{"formula": "NaZr3N4", "sg": "Pm-3m", "xc": "PBEsol, at 300 K with vibrations", "mean atomic volume at T = 300 K from the PBEsol functional with lattice vibrations [A^3/atom]": 11.78}
{"formula": "elpasolite-type K2LiFeF6", "sg": "Fm-3m, cubic", "xc": "PBEsol, at 300 K with vibrations", "mean atomic volume at T = 300 K from the PBEsol functional with lattice vibrations [A^3/atom]": 13.30}
{"formula": "AlSiS4", "sg": "C2/m, monoclinic", "xc": "PBEsol, at 300 K with vibrations", "mean atomic volume at T = 300 K from the PBEsol functional with lattice vibrations [A^3/atom]": 22.12}
{"formula": "PbNbS2", "sg": "P63/mmc, hexagonal", "xc": "PBEsol, at 300 K with vibrations", "mean atomic volume at T = 300 K from the PBEsol functional with lattice vibrations [A^3/atom]": 21.47}
{"formula": "Mo2OsB2", "sg": "Pnnm", "xc": "PBEsol, at 300 K with vibrations", "mean atomic volume at T = 300 K from the PBEsol functional with lattice vibrations [A^3/atom]": 11.05}
{"formula": "KLaO2", "sg": "Fd-3m", "xc": "PBEsol, at 300 K with vibrations", "mean atomic volume at T = 300 K from the PBEsol functional with lattice vibrations [A^3/atom]": 18.28, "lab value": "KLaO2 (R-3m): volume = 18.49 Å³/atom (diffraction)"}
{"formula": "NaMgTlPb", "sg": "F-43m, cubic", "xc": "PBEsol, at 300 K with vibrations", "mean atomic volume at T = 300 K from the PBEsol functional with lattice vibrations [A^3/atom]": 26.03}
{"formula": "3C-gallium phosphide", "xc": "PBEsol, at 300 K with vibrations", "mean atomic volume at T = 300 K from the PBEsol functional with lattice vibrations [A^3/atom]": 20.25, "lab value": "volume = 20.24 Å³/atom (diffraction)"}
{"formula": "Mg2Zn2Mo5N9", "sg": "P-6m2, hexagonal", "xc": "PBEsol, at 300 K with vibrations", "mean atomic volume at T = 300 K from the PBEsol functional with lattice vibrations [A^3/atom]": 9.75}
{"formula": "Ca4Pd7Ge6", "sg": "Im-3m, cubic", "xc": "PBEsol, at 300 K with vibrations", "mean atomic volume at T = 300 K from the PBEsol functional with lattice vibrations [A^3/atom]": 18.08}
{"formula": "Li4Ti11B6O12", "sg": "P321, trigonal", "xc": "PBEsol, at 300 K with vibrations", "mean atomic volume at T = 300 K from the PBEsol functional with lattice vibrations [A^3/atom]": 8.83}
{"formula": "CaScTcH6", "sg": "F-43m, cubic", "xc": "PBEsol, at 300 K with vibrations", "mean atomic volume at T = 300 K from the PBEsol functional with lattice vibrations [A^3/atom]": 9.33}
{"formula": "Zr2PN", "sg": "P63/mmc, hexagonal", "xc": "PBEsol, at 300 K with vibrations", "mean atomic volume at T = 300 K from the PBEsol functional with lattice vibrations [A^3/atom]": 14.88}
{"formula": "YbAgAs", "sg": "P-62m", "xc": "PBEsol, at 300 K with vibrations", "mean atomic volume at T = 300 K from the PBEsol functional with lattice vibrations [A^3/atom]": 20.34}
{"formula": "Tl2ThSnTe4", "sg": "C2/m", "xc": "PBEsol, at 300 K with vibrations", "mean atomic volume at T = 300 K from the PBEsol functional with lattice vibrations [A^3/atom]": 35.31}
{"formula": "SrPt2Cd4", "sg": "P42/mnm, tetragonal", "xc": "PBEsol, at 300 K with vibrations", "mean atomic volume at T = 300 K from the PBEsol functional with lattice vibrations [A^3/atom]": 21.60, "lab value": "volume = 21.71 Å³/atom (293 K, diffraction)"}
{"formula": "KPd2Si2", "sg": "I4/mmm, tetragonal", "xc": "PBEsol, at 300 K with vibrations", "mean atomic volume at T = 300 K from the PBEsol functional with lattice vibrations [A^3/atom]": 18.67}
{"formula": "hexagonal zirconium monophosphide", "sg": "P63/mmc, hexagonal", "xc": "PBEsol, at 300 K with vibrations", "mean atomic volume at T = 300 K from the PBEsol functional with lattice vibrations [A^3/atom]": 18.27, "lab value": "ZrP (Fm-3m): volume = 18.30 Å³/atom (diffraction)"}
{"formula": "Ti2ReB2", "sg": "P4/mbm, tetragonal", "xc": "PBEsol, at 300 K with vibrations", "mean atomic volume at T = 300 K from the PBEsol functional with lattice vibrations [A^3/atom]": 11.02, "lab value": "volume = 11.09 Å³/atom (diffraction)"}
{"formula": "RuRh3As12", "sg": "R-3, rhombohedral", "xc": "PBEsol, at 300 K with vibrations", "mean atomic volume at T = 300 K from the PBEsol functional with lattice vibrations [A^3/atom]": 19.02}
{"formula": "HfOsP", "sg": "P-62m", "xc": "PBEsol, at 300 K with vibrations", "mean atomic volume at T = 300 K from the PBEsol functional with lattice vibrations [A^3/atom]": 14.95}
{"formula": "Re2H", "sg": "P-3m1, trigonal", "xc": "PBEsol, at 300 K with vibrations", "mean atomic volume at T = 300 K from the PBEsol functional with lattice vibrations [A^3/atom]": 10.38}
{"formula": "Y2ZrTc", "sg": "Pnma, orthorhombic", "xc": "PBEsol, at 300 K with vibrations", "mean atomic volume at T = 300 K from the PBEsol functional with lattice vibrations [A^3/atom]": 24.52}
{"formula": "Na3TmTl4", "sg": "Im-3m, cubic", "xc": "PBEsol, at 300 K with vibrations", "mean atomic volume at T = 300 K from the PBEsol functional with lattice vibrations [A^3/atom]": 25.98}
{"formula": "NaLa3S4", "sg": "Pm-3m, cubic", "xc": "PBEsol, at 300 K with vibrations", "mean atomic volume at T = 300 K from the PBEsol functional with lattice vibrations [A^3/atom]": 24.45}
{"formula": "Ba2Pd3Ge5", "sg": "Ibam, orthorhombic", "xc": "PBEsol, at 300 K with vibrations", "mean atomic volume at T = 300 K from the PBEsol functional with lattice vibrations [A^3/atom]": 20.84}
{"formula": "KTh2Te6", "sg": "Amm2, orthorhombic", "xc": "PBEsol, at 300 K with vibrations", "mean atomic volume at T = 300 K from the PBEsol functional with lattice vibrations [A^3/atom]": 35.50}
{"formula": "Zr5CSb3", "sg": "P63/mcm, hexagonal", "xc": "PBEsol, at 300 K with vibrations", "mean atomic volume at T = 300 K from the PBEsol functional with lattice vibrations [A^3/atom]": 19.53}
{"formula": "KBaP", "sg": "P63/mmc, hexagonal", "xc": "PBEsol, at 300 K with vibrations", "mean atomic volume at T = 300 K from the PBEsol functional with lattice vibrations [A^3/atom]": 30.92}
{"formula": "ScZr2Sn", "sg": "Cmcm, orthorhombic", "xc": "PBEsol, at 300 K with vibrations", "mean atomic volume at T = 300 K from the PBEsol functional with lattice vibrations [A^3/atom]": 21.75}
{"formula": "Mg2Pd2In", "sg": "P4/mbm", "xc": "PBEsol, at 300 K with vibrations", "mean atomic volume at T = 300 K from the PBEsol functional with lattice vibrations [A^3/atom]": 17.98}
{"formula": "CdSnSb2", "sg": "P-4m2", "xc": "PBEsol, at 300 K with vibrations", "mean atomic volume at T = 300 K from the PBEsol functional with lattice vibrations [A^3/atom]": 34.42}